DFT results

| compound | space group | case | theory | remark | result | observed |
|---|---|---|---|---|---|---|
| tetragonal Ag₂ZnGeTe₄ | No. 82 | under +1.2% shear between [100] and [001] | r2SCAN meta-GGA | - | mean nearest-neighbor separation 2.666 angstrom; distance from zinc to the closest atom in its first coordination shell 2.641 angstrom; maximum first-shell Zn–neighbour separation r_max 2.650 angstrom | - |
| monoclinic Fr₂Cs₃HBr₄ | No. 8 | - | optPBE-vdW | doubtful | direction-averaged hole mass m_h (harmonic mean) 2.728 m_0 | - |
| RbLiCl2 | P4/nmm | - | GGA-PBEsol | without LO-TO splitting | top zone-centre optical mode 396 1/cm | - |
| rhombohedral BaRhAg₂ | No. 160 | - | r2SCAN meta-GGA | - | N(E) within ~0.2 eV of E_F 0.430 states/eV per atom; average v_F 6.263 10⁵ m/s; Drude ħω_p (rms average over x, y and z) 4.276 eV; intraband plasma frequency ω_p (E ∥ ab) 4.962 eV; Drude plasma energy ħω_p along the c axis 2.370 eV; mean ρ_0 × λ over crystal directions 17.62 10⁻¹⁶ Ω m² | - |
| monoclinic tetraphosphorus pentasulfide | No. 4 | - | PET-OMAD-S+D3(BJ) (machine-learned potential) | - | softest optical mode frequency at q = 0 (negative if unstable) 34.58 1/cm | - |
| rhombohedral Sr₂LaRuO₆ | No. 148 | - | GGA-PBEsol | not the ground state | bulk modulus K 127 GPa | - |
| orthorhombic CaLaFe₂C₂ | No. 74 | - | DFT-LDA | - | N(E) within ~0.4 eV of E_F 0.847 states/eV per atom | - |
| monoclinic AlInGaBSbAs₃ | No. 6 | - | PET-MAD-S 1.6 (machine-learned potential) | - | longitudinal sound velocity v_l (polycrystalline) 4.889 km s⁻¹; v_t (polycrystal) 2.830 km s⁻¹; Θ_D (elastic) 329.3 K | - |
| orthorhombic TaMoAu₂ | No. 65 | in the unit cell of TaMoIr₂ | r2SCAN-L | - | N(E) within ~0.2 eV of E_F 0.899 states/eV per atom; average v_F 3.648 10⁵ m/s | - |
| trigonal Ti₂NbAl₃ | No. 164 | - | PET-OMAD-S (machine-learned potential) | - | C44 45.12 GPa; VRH Poisson's ratio 0.289; longitudinal sound velocity v_l (polycrystalline) 6.405 km s⁻¹; v_t (polycrystal) 3.490 km s⁻¹; Θ_D (elastic) 459.0 K | - |
| rhombohedral ScAl₂CNO | No. 166 | [112̄0] axis strained uniaxially by -3% | GGA-PBEsol | without LO-TO splitting | top zone-centre optical mode 720 1/cm | - |
| monoclinic PTO | No. 11 | -3% biaxial strain parallel to (100) | GGA-PBEsol | - | volume 15 A^3/atom | unstrained PbTiO3 (P4mm): volume = 12.66 Å³/atom (90 K, diffraction) |